Simulation summary

r2SCAN+rVV10 predicts that LiMoS2 (P-1) has a theoretical minimum direct energy gap of 1.20 eV.

HSE06 predicts that chalcopyrite BeSiAs2 (I-42d) has a theoretical band gap of 1.64 eV.

r²SCAN gives SrLa2Co3O9 (P-1) a density of 6.75 g/cm3, an E_hull (compound itself excluded from the hull) of 25 meV per atom and a cohesive energy of 5.66 eV atom⁻¹.

r²SCAN gives triclinic Y₆Bi₁₇TiO₃₆ (yttrium bismuth titanium oxide) (No. 1) a theoretical band gap of 0.88 eV.

r²SCAN predicts that RuRh36Sn23 (R3) has a bulk modulus B of 162 GPa.

r²SCAN predicts that the (211) surface plane of tetragonal Na₅TbMo₄O₁₆ (sodium terbium molybdenum oxide) (No. 88) has a surface energy of 0.52 J/m².

r2SCAN+rVV10 gives the (001) surface plane of monoclinic ordered HfSe₁.₅S₁.₅ (No. 6) a surface energy of 0.16 J/m².

r²SCAN predicts that tetragonal K₃O(NO₂) (No. 108) has a volume of 19.0 A^3/atom. Measurements on K3O(NO2) (I4cm) find a volume of 19.74 Å³/atom (diffraction).

HSE06, as a correction to r2SCAN+rVV10 predicts that the (011) surface plane of orthorhombic K₂PtTe₂ (potassium platinum telluride) (No. 71) has an ionization energy I from DFT-HSE06 of 3.88 eV and a hybrid-functional (HSE06) electron affinity at the most stable facet of 2.36 eV.

r²SCAN predicts that tetragonal Na₄UMo₄O₁₆ (sodium uranium molybdenum oxide) (No. 88) has a shear modulus of elasticity of 19 GPa and an elastic modulus of 51 GPa.

r²SCAN gives the (111) surface plane of cubic MgPtIn intermetallic (No. 216) (remark: on the Mg side of (111), with the saddle 0.35 eV below the gas) a H₂O dissociation barrier starting from the gas-phase molecule at the r2SCAN level of 0.00 eV.

r2SCAN+rVV10 predicts that Y3AlO6 (Cmc21) has an energy separation to the next conduction band at the CBM of 0.42 eV, a smallest energy separation to the next band among states near the valence band maximum of 0.15 eV, a hole effective mass in the lightest direction of 0.76 m₀, a maximum eigenvalue of the hole effective-mass tensor of 12.18 m₀, a magnitude of the exchange splitting of the valence band edge of 0.00 eV and a splitting between the top two valence bands at the VBM of 0.21 eV.

PBEsol predicts that YNiAl2 (Cmcm) has a density of 4.82 g/cm3, an E_hull (compound itself excluded from the hull) of -34 meV per atom and a Fermi-level density of states of 0.44 per eV per atom.

r²SCAN predicts that the N self-interstitial (Nᵢ) in cubic Ti₃Ga₂N (titanium gallium nitride) (No. 213) has a single-atom nitrogen binding energy in the host of -0.31 eV, a volume occupied by a single inserted N atom of 10.2 Å^3 and a Δμ_tot of the cell upon incorporation of a single N atom of 0.00 μ_B.

r2SCAN+rVV10 gives orthorhombic RbSr₂As₅ (rubidium strontium arsenide) (No. 36) a bulk modulus B of 38 GPa.

band alignment in G0W0 (on r2SCAN's bands) predicts that the (0001) surface of Ge3As2Te6 (R-3m) has an ionization energy (G0W0) of 4.88 eV and an E_vac − E_CBM (G0W0, most stable face) of 4.61 eV.